Crystal  Space group  System  Theory  Calculated Eg [eV]  expt.
ScLiRb2F6  #186  -  HSE06  9.40  -
Rb2Cd2O3  P21/c  start: HSE06  GW (G₀W₀@HSE06)  2.74  -
YSb3Se6  #160  -  HSE06  0.72  -
AuRb2Br4  #10  -  HSE06  0.65  -
FeCoK2Te3  #8  -  HSE06  0.73  -
MoNCl3  #2  -  r2SCAN+rVV10  1.87  -
RhGeSe  #14  -  HSE06  0.00  -
InCa2RbBr6  #38  -  HSE06 with spin-orbit coupling  4.23  -
BiLaNa2S4  #119  -  HSE06 with spin-orbit coupling  0.38  -
CuZn(OH)4  Pm  -  HSE06  3.62  -
hexagonal YO3H3  -  -  DD-r2SCANH with spin-orbit coupling  7.29  -
LiNaO  #129  -  HSE06  5.10  -
CsCl  #187  -  HSE06  6.19  CsCl (Pm-3m): band gap 8.3 eV
Sn2BiAgSe4  #65  -  r2SCAN+rVV10  0.00  -
alpha-AuSe  -  -  HSE06  0.00  AuSe (β, C2/m): band gap 0.7 eV (bulk)
AlCuSe2  #33  -  HSE06  2.40  AlCuSe2 (I-42d): band gap 2.67 eV (295 K)
Be3HCl5  Cc  -  HSE06  7.90  -
CoSe  #186  -  r2SCAN+rVV10  0.67  -
CuYBaSe3  #63  -  DD-r2SCANH with spin-orbit coupling  2.07  -
Na4OBr2  #139  -  HSE06  3.46  -
ZnLa2O4  #139  -  HSE06  2.13  -
K2TeO3  #147  -  DD-r2SCANH with spin-orbit coupling  6.57  -
monoclinic Pt2LaGe2  #14  -  r²SCAN  0.00  band gap 0 eV (a metal, no gap)
Fe2SrAs2  #139  -  PBE  0.00  -
AuEu3O6  #2  -  r²SCAN  0.12  -
AlYO3  #185  -  r²SCAN  4.70  -
CsSbF6  #186  -  HSE06  8.17  -
Mg(SO3F)2·4H2O  #12  -  DD-r2SCANH  10.68  -
Pb2Na2CsCl7  #139  -  r²SCAN  2.81  -
MnN2H4  #12  -  r²SCAN  2.24  -
KNi4O8  P2/m  -  r2SCAN+U  0.00  -
Al2BeS4  #121  -  r2SCAN+rVV10  3.36  -